Simulation summary

DFT (PBEsol) predicts that a bismuth substitutional on silicon (BiSi) in PtPdGeSi (Pmn2_1) (with 12.5% bismuth) has a density of states within about 0.4 eV of the Fermi energy of 0.304 states/eV per atom.
DFT (PBE) gives the (110) facet of Ni2AlSb (Pmm2) (d_slab = 9.6 Å) a surface energy of 0.58 J/m².
hybrid DFT (HSE06) gives w-boron nitride a calculated minimum direct band gap of 9.968 eV. Experimentally, BN (hexagonal (h-BN), P63/mmc) has a smallest direct gap of 6.45 eV (film, doped, 300 K, photocurrent excitation spectroscopy).
PBE+D3(BJ) gives VSSe (P6_3mc) a net magnetic moment μ of 0.27 μB per atom.
DFT (PBE) predicts that the (110) facet of TiTaRu2 (P4/mmm) (d_slab = 6.5 Å) has a workfunction of 4.66 eV.
DFT (PBEsol) predicts that a neutral H interstitial in SrN2 (I4/mmm) (24-atom cell, N-rich) (remark: doubtful: it includes the strain energy of another functional's geometry) has a formation energy of 0.57 eV.
DFT-LDA gives Ag5Al (P2/m) (remark: doubtful: it includes the strain energy of another functional's geometry) a formation energy of -0.01 eV per atom.
DFT (r2SCAN) gives a neutral vacancy on the tantalum sublattice (VTa) in TaSTe (I-4m2) (periodic cell with 24 atoms) (remark: doubtful) a density of states within about 0.4 eV of the Fermi energy of 0.395 states/eV per atom.